Computed values

compound; symmetry; system; measured; functional; remark; calculated lowest direct bandgap [eV]
MgZnO2; No. 115; +1.6% (100) biaxial strain, out-of-plane dimension fixed; MgZnO2 (alloy, P63mc): band gap = 4.5 eV (film); GGA-PBEsol; -; 1.787
AlBN2; No. 115; +4.5% (001) biaxial strain, out-of-plane dimension fixed; -; GW (G0W0@PBE); -; 4.286
rhombohedral perovskite LaAlO3; -; -; band gap = 5.6 eV (perovskite); SCAN; -; 4.529
cubic ZnSe; -; under 2 GPa; ZnSe (cubic, F-43m) at ambient pressure: band gap = 2.6 eV; PBEsol+D3; -; 1.317
zinc-blende BP; No. 216; under 8 GPa; BP (F-43m): smallest direct gap = 4.25 eV (film, photo- and electroreflectance); HSE; -; 4.463
β-Li3Sb; -; applied [001]–[110] shear of +5.4%; Li3Sb (Fm-3m): smallest direct gap = 3.1 eV (film, optical); HSE06@PBE; -; 2.669
InAlP2; No. 156; under biaxial strain of -3% in the (0001) plane; In0.5Al0.5P (zincblende random alloy, F-43m): smallest direct gap = 2.6 eV (film, low-temperature optical absorption); GGA-PBE; -; 1.362
antifluorite Li2Te; -; -1.2% [111] uniaxial strain; -; GW (G0W0@PBE); -; 4.620
InGaN2; No. 115; -; In0.5Ga0.5N (alloy, wurtzite, P63mc): band gap = 1.75 eV (film, 295 K, optical absorption); GW (G0W0@PBE); -; 0.917
rock-salt MgO; -; applied [001]–[110] shear of +4.5%; unstrained MgO (rocksalt, Fm-3m): band gap = 7.5 eV (direct); GGA-PBEsol; -; 4.445
Al2BP3; No. 156; under biaxial strain of -0.8% in the (0001) plane; -; HSE; -; 2.151
In2AlAs3; I-4m2; -; -; GW (G0W0@PBEsol); -; 0.949
rock-salt BaSe; -; [111] axis strained by -3%, remaining dimensions unchanged; unstrained BaSe (NaCl type, Fm-3m): smallest direct gap = 3.66 eV (single crystal, 2 K, direct gap at X point); WC; -; 1.933
antifluorite K2Te; -; -1% [001] uniaxial strain; -; HSE06@PBE; -; 2.904
Li2CN2; No. 139; under 6 GPa; -; PBE0; -; 5.819
InGaAs2; P-4m2; on the lattice of InGaP2; Ga0.5In0.5As (alloy, F-43m): band gap = 0.72 eV (polycrystal, 300 K, direct, n = 5e16 to 2.5e18 cm-3, photoconductivity); GGA-PBEsol; -; 0.480
6H-SiC; -; -; SiC (cubic, F-43m): smallest direct gap = 6.0 eV (300 K); r2SCAN+D4; -; 3.555
HfSiC2; No. 156; +1% [1-100] uniaxial strain; -; HSE06@PBE; -; 2.208
GaAlSb2; No. 115; under biaxial strain of +1.5% in the (001) plane; -; PBE0; doubtful; 1.573
NaCl-type LiI; -; under biaxial strain of -0.75% in the (001) plane; unstrained LiI (Fm-3m): band gap = 5.9 eV; DFT-LDA; -; 4.500
cubic ZnS; -; under biaxial strain of +3% in the (001) plane; unstrained ZnS (sphalerite, F-43m): band gap = 3.6 eV; GW (G0W0@PBE); -; 3.123
wurtzite ZnO; No. 186; -; band gap = 3.2 eV (300 K); GGA-PBE; -; 0.718
CdCl2; No. 58; using the CaCl2 cell parameters; unstrained CdCl2 (R-3m): band gap = 6.4 eV (single crystal, near-normal-incidence reflectance); GGA-PBE; -; 1.959
BaHgO2; No. 166; -; -; HSE06@PBE; -; 4.038
HT-LiCoO2; -; under 6 GPa; -; HSE; -; 4.211
tetragonal PbTiO3; -; under biaxial strain of -1.6% in the (001) plane; -; HSE; -; 3.913
Na2HgI4; No. 111; -; -; GGA-PBEsol; -; 1.939
InScN2; No. 115; -; -; GGA-PBE; -; 1.849
Ga3PAs2; No. 119; -; -; r²SCAN; -; 1.378
wurtzite CdSe; No. 186; under 3 GPa; CdSe (P63mc) at ambient pressure: band gap = 1.7 eV (300 K); GGA-PBEsol; -; 0.635
B20 FeSi; -; under 3 GPa; FeSi (cubic FeSi (B20), P213) at ambient pressure: smallest direct gap = 0.07 eV (single crystal, 7 K, spectroscopic ellipsometry); r2SCAN+rVV10; -; 0.339
O3-NaScO2; -; under biaxial strain of +2% in the (0001) plane; -; PW91; -; 4.522